Calculated properties

## Ce4AuCdCu2 (Pmmm)
PET-OMat-S (machine-learned potential) results
frequency of the lowest Γ-point optical mode (negative values denote imaginary frequencies): 28.69 cm-1

## Li2Mg2CO (R3m), external pressure of 6 GPa
DFT (PBEsol) results
cell length a: 3.597 Å
unit-cell edge length c: 16.95 Å
crystal density: 2.373 g/cc
average nearest-neighbor distance: 2.107 Å
shortest C–neighbor distance in the first coordination shell: 2.014 Å
distance from carbon to the furthest atom in its first coordination sphere: 2.161 Å

## Sn5S2Se8 (P-3m1)
PBE+D3(BJ) results
calculated smallest direct gap: 0.815 eV

## InGaAlAs3 (Imm2)
DFT (PBEsol) results
electron effective mass: 0.04 m_0

## Mo2S3Se, sheet
r2SCAN meta-GGA results
directionally averaged hole effective mass (harmonic mean): 2.807 m_0

## SnSi5Ge6 (P3m1)
DFT (PBE) results
E_f: 0.07 eV/atom

## Ba2SrTi3O9 (Cmmm), -1% equibiaxial strain in (001)
rigid-ion Morse (force field) results
V/N: 12.5 Å3/atom

## Zn2SO (Cm), applied [001]–[100] shear of +1.5%
DFT (PBEsol) results
directionally averaged hole effective mass (harmonic mean): 0.428 m_0
strain energy Es: 0.338 meV per atom
shearing stress (τ): 0.474 GPa

## ScBi2AlO6 (R3), +3% equibiaxial strain in (0001)
DFT (PBEsol) results
strain energy Es: 21.51 meV per atom
average in-plane normal stress (+ tensile, − compressive): 9.283 GPa

## PtNi3GeSi3 (Pm)
DFT (PBEsol) results
V/N: 12.9 Å3/atom

## B2 NiTi (Pm-3m)
SevenNet-0 (machine-learned potential) results
V/N: 13.5 Å3/atom
measured: NiTi (P21/m): volume 13.70 Å³/atom (diffraction)

## SnCd3Se2Te2 (P4mm), +2% equibiaxial strain in (001)
r²SCAN+rVV10 results
N(E) within ~0.2 eV of EF: 0.168 states/eV per atom